Formula	Space group	Method	Remark	ΔE$_{f}$ [eV/atom]	experiment
ordered MgAl$_{1.5}$In$_{0.5}$O$_{4}$	Cm, #8	LDA	-	-3.00	-
Ge$_{4}$Pb$_{3}$Sn$_{5}$	P3m1, #156	SCAN+rVV10	-	0.13	-
CuGeLa	P-6m2, #187	LDA	-	-0.65	-
Cl$_{2}$Cs$_{2}$F$_{4}$Ti	C2/m, #12	PBEsol	-	-2.84	-
Hg$_{2}$MgSSe$_{2}$	P3m1, #156	WC	-	-0.69	-
CoZr$_{2}$	I4/mmm, #139	N12	-	-0.21	CoZr2 (I4/mcm): formation enthalpy -79.3 kJ/mol (by direct synthesis calorimetry)
IrKTe$_{2}$	P-3m1, #164	r2SCAN	-	-0.65	-
CaAg2SnSe4	I-4	PET-OMat-S (machine-learned potential)	-	-0.63	-
NaSbTe$_{2}$	P4mm, #99	PET-OMat-S+D3(BJ) (machine-learned potential)	-	-0.41	-
FrNa$_{2}$O$_{4}$Ta	I-42m, #121	PBEsol	-	-2.23	-
ordered Cd$_{0.2}$Mg$_{0.2}$Zn$_{0.6}$S$_{0.4}$Te$_{0.6}$	Cm, #8	PET-OMAD-S+D3(BJ) (machine-learned potential)	-	-0.61	-
ordered NaInSe$_{1.5}$Te$_{0.5}$	C2, #5	r2SCAN+D3(BJ)-ATM	-	-0.93	-
Na2InNbO4	I-42m	LDA	doubtful: it includes the strain energy of another functional's geometry	-2.09	-
Fe$_{2}$PdPt	P4/mmm, #123	vdW-DF	doubtful: it includes the strain energy of another functional's geometry	-0.15	-
GeInSb	Cm, #8	HSE06	-	0.23	-
RbKPdBr2Cl2	P2/m	PET-MAD-S 1.6 (machine-learned potential)	-	-1.56	-